Simulation summary

InAgSe2 (P4_2/m) was studied in PBEsol (remark: doubtful: it relaxed to a cell whose proportions differ from the given one's by over 8%), where its volume equals 31.9 Å³ per atom. Experimentally, InAgSe2 (I-42d) has a volume of 27.00 Å³/atom (diffraction).
Zn5NiTi2 (I4/mmm) was studied in MACE-MPA-0 (machine-learned potential), where its volume equals 14.4 Å³ per atom.
Within BEEF-vdW, Bi2In2Au5Co (P3m1) (at 0.5 GPa) is found to have a volume of 23.2 Å³ per atom.
Within r2SCAN, Zn3Mg3S5Se (P1) (+1.2% uniaxial strain along [100]) is found to have a volume of 21.7 Å³ per atom.
Within r2SCAN, K3AlF6 (Fm-3m) (-1% biaxial strain in the (001) plane) is found to have a volume of 15.3 Å³ per atom.
Within BEEF-vdW, AuS (P2_1/c) is found to have a volume of 21.8 Å³ per atom.
Within PET-MAD-S 1.6 (machine-learned potential), GaHgSe2 (I4/mcm) (at 4 GPa) is found to have a volume of 22.1 Å³ per atom.
Within GAM, Si7GeSn6 (Imm2) is found to have a volume of 27.0 Å³ per atom.
VTa2HfC3 (R3m) (+1% biaxial strain in the (0001) plane) was studied in MACE-MPA-0 (machine-learned potential), where its volume equals 12.2 Å³ per atom.
Within LAK, SnSrS3 (Pm-3m) is found to have a volume of 25.4 Å³ per atom.
Within r2SCAN, Al4In2Sb3As3 (P3m1) is found to have a volume of 27.8 Å³ per atom.
Within r2SCAN+rVV10, Au4MnGa (Cmmm) is found to have a volume of 16.5 Å³ per atom.
Within PBEsol, Cu4Ti3Co (P4mm) is found to have a volume of 12.8 Å³ per atom.
Within Stillinger-Weber (force field), Hg2Cd4S3Se3 (P3m1) is found to have a volume of 26.3 Å³ per atom.
Within PBEsol, Sc2TiCu (P4/mmm) (-1.5% uniaxial strain along [001]) is found to have a volume of 18.1 Å³ per atom.
Within r2SCAN, SrO4 (C2/c) is found to have a volume of 12.4 Å³ per atom.
IrCu6 (R-3m) was studied in r2SCAN, where its volume equals 12.0 Å³ per atom.
Within MS2, AgMgP (P4/nmm) is found to have a volume of 17.3 Å³ per atom.
Within LDA, Ga2SbBi (P-4m2) is found to have a volume of 29.0 Å³ per atom.
Within GAM, Li2HAsS4 (P1) is found to have a volume of 20.9 Å³ per atom.
Pt3SnTe8 (P-3m1) (+1% biaxial strain in the (0001) plane) was studied in r2SCAN+D3(BJ), where its volume equals 26.3 Å³ per atom.
HfAuGa (P-62m) was studied in OFR2, where its volume equals 17.7 Å³ per atom.
Y2PdAu3Ga4 (P-4m2) was studied in HSE06, where its volume equals 19.4 Å³ per atom.
Within mBEEF, NbSTe (F-43m) is found to have a volume of 25.1 Å³ per atom.
Within SCAN+rVV10, Li3Ge (Fm-3m) is found to have a volume of 14.7 Å³ per atom.
Within r2SCAN, CoAl2SO8 (Cmmm) is found to have a volume of 8.4 Å³ per atom.
Within r2SCAN+rVV10, C52H46O4 (P-1) (remark: doubtful: the cell isn't fully relaxed) is found to have a volume of 9.0 Å³ per atom. In the lab, it shows a volume of 9.51 Å³/atom (100 K, diffraction).
Within r2SCAN+D3(BJ), Sn4TiS4Se6 (P3m1) is found to have a volume of 24.2 Å³ per atom.
Within PBEsol, ordered Zr0.5Ti0.5SnSe (P4mm) is found to have a volume of 20.6 Å³ per atom.
Within r2SCAN, AlGa4In2Sb7 (R3m) (+1.5% biaxial strain in the (11-20) plane) is found to have a volume of 31.4 Å³ per atom.
Cs2BaSrTe2F2 (P4mm) (at 4.5 GPa) was studied in r2SCAN, where its volume equals 29.2 Å³ per atom.
PdTa4 (I4/m) was studied in HSE06, where its volume equals 17.5 Å³ per atom.